How well do first-principles methods describe Cs2Pt (P63/mmc)?

Lattice constant c
- calculated, DFT (PBE): 8.238 Å
- experiment: 9.471 Å (single crystal, 293 K, single-crystal X-ray diffraction)

Lattice constant a
- calculated, DFT (PBE): 5.846 Å
- experiment: 5.676 Å (single crystal, 293 K, single-crystal X-ray diffraction)